Computed values

PBE gives V2OSeI2 (P4mm, tetragonal) a net magnetic moment μ of 0.5 Bohr magnetons per atom. rev-vdW-DF2 gives PdSeS (Pca21, orthorhombic) (remark: doubtful) a c-axis length of 7.436 Å. PBE predicts that pirquitasite (AZTS) (I-4, tetragonal) (remark: doubtful: it includes the strain energy of another functional's geometry) has a formation energy of -0.4 eV atom⁻¹. LDA gives ZrGa2-type TiAl2 (+1.5% biaxial strain in the (001) plane, other dimensions held) a calculated band-gap energy of 0.0 eV. LAK predicts that Sn2Ge3Pb3 (P3m1) has a V/N of 36 A^3/atom. PET-OMAD-S (machine-learned potential) predicts that MgLa6Si (P4/mmm, tetragonal) has a formation energy of -0.3 eV atom⁻¹. PBE predicts that rhombohedral lanthanum aluminium oxide (R-3c, rhombohedral) (+1.6% biaxial strain in the (0001) plane, other dimensions held) has an effective mass of electrons of 1.25 m0. MACE-MPA-0 (machine-learned potential) predicts that a freestanding sheet of ZrSnO4 has a formation energy of -2.5 eV atom⁻¹. Measurements on ZrN (Fm-3m) find a bulk modulus of 216 GPa (single crystal, from measured single-crystal elastic constants). PBE predicts that rocksalt zirconium(III) nitride (Fm-3m, cubic) has a bulk elastic modulus of 253 GPa. PET-OMat-S (machine-learned potential) predicts that Cr3Fe3Sn2 (P-6m2, hexagonal) (+1% uniaxial strain along [0001]) has a V/N of 14 A^3/atom. LAK gives Ga3Al3N5As (Cm) a density of states within about 0.4 eV of the Fermi energy of 0.032 states/eV per atom. PBEsol gives NiAl2 (I4/mmm) (+0.5% biaxial strain in the (001) plane) a V/N of 13 A^3/atom. PET-OMat-S (machine-learned potential) gives a sheet of WReS2Se2 a formation energy of -0.5 eV atom⁻¹. PBEsol predicts that Mn2FeNi (P4/mmm) has a net magnetic moment μ of 1.9 Bohr magnetons per atom. PBEsol predicts that Hf2NbVO8 (Cmm2, orthorhombic) (-3% uniaxial strain along [100]) (remark: doubtful) has a density of states within about 0.4 eV of the Fermi energy of 0.311 states/eV per atom, a near-EF spin polarization of 95.33 % and a strain energy Es of 14.87 meV/atom. WC gives rutile SnO2 (P42/mnm) (remark: doubtful: it includes the strain energy of another functional's geometry) an energy relative to the Fddd phase of -471.3 meV/atom. GFN1-xTB (tight binding) gives SnSi7C8 (R3m, rhombohedral) (+2.4% shear strain between [0001] and [1-100]) a calculated Eg (direct) of 2.475 eV. Experimentally, unstrained AgAlS2 (chalcopyrite, I-42d) has a band gap of 3.13 eV. PBE0@PBE predicts that AgAlS2 (P3m1) (+2% uniaxial strain along [1-100], other dimensions held) has a calculated Eg (direct) of 3.673 eV. PBEsol predicts that TaSbO5 (I4mm, tetragonal) has a minimum optical phonon frequency ω_min at the Γ point (imaginary modes negative) of -149.6 cm^-1, a one-third of the trace of the high-frequency dielectric tensor of 3.559 and a zero-frequency electronic refractive index (directional average) of 1.887. r²SCAN predicts that a sheet of MoTe2 has a formation energy of -0.3 eV atom⁻¹. As measured, unstrained CrSi2 (P6222) has a smallest direct gap of 0.67 eV (optical absorption). HSE06 predicts that C40 chromium disilicide (-2.4% uniaxial strain along [0001]) has a calculated Eg (direct) of 1.573 eV. LDA predicts that a freestanding sheet of MnBi2Se2Te2 has a hole conductivity effective mass (directional harmonic mean) of 0.235 m0 and a maximum atom-resolved spin moment of 4.237 μ_B. PET-OMAD-S (machine-learned potential) gives Cd2ZnSeTe2 (P3m1) (-0.75% biaxial strain in the (0001) plane) a strain energy Es of 0.866 meV/atom and a mean biaxial stress (tension positive) of -0.617 GPa. PBEsol gives W2TeO9 (P-3m1) (remark: doubtful) a hole conductivity effective mass (directional harmonic mean) of 1.506 m0. r²SCAN gives TaNbC2 (P-6m2) (+0.75% biaxial strain in the (10-10) plane) a total density of states (TDOS) at EF of 0.776 states/eV per atom and a mean Fermi velocity ⟨vF⟩ of 3.792 10⁵ m/s. GFN1-xTB (tight binding) gives Mo2S3Se (P3m1, trigonal) (-0.5% uniaxial strain along [11-20]) (remark: doubtful: it relaxed to a cell whose proportions differ from the given one's by over 8%) a V/N of 18 A^3/atom. PBE predicts that Mg2AsCl (R3m) (+1.5% uniaxial strain along [0001]) has a calculated band-gap energy of 0.0 eV. Stillinger-Weber (force field) gives a freestanding sheet of WMoSeS2Te (+1.6% uniaxial strain along a shortest lattice vector) a strain energy Es of 2.283 meV/atom and a uniaxial stress (tension positive) of 1.452 N/m. r²SCAN gives MgCd3ZnTe5 (Cm, monoclinic) a shortest Mg–neighbor distance in the first coordination shell of 2.783 Å and a maximum distance from Mg to its first-shell neighbors of 2.804 Å. PBE predicts that SnGeSiN4 (Pm, monoclinic) (-2.4% biaxial strain in the (100) plane) has a calculated Eg (direct) of 1.815 eV. PBEsol gives Sr2ZrTiO6 (P4/mmm) a ρ_calc of 5.246 g cm⁻³, a mean NN distance of 2.134 Å, a lattice parameter a of 4.030 Å, a c-axis length of 7.998 Å and an average Ti-site bond length (6 nearest neighbors) of 1.981 Å. LDA gives LaIr3Si2 (P6/mmm, hexagonal) (at 7.5 GPa) a density of states within about 0.2 eV of the Fermi energy of 0.240 states/eV per atom.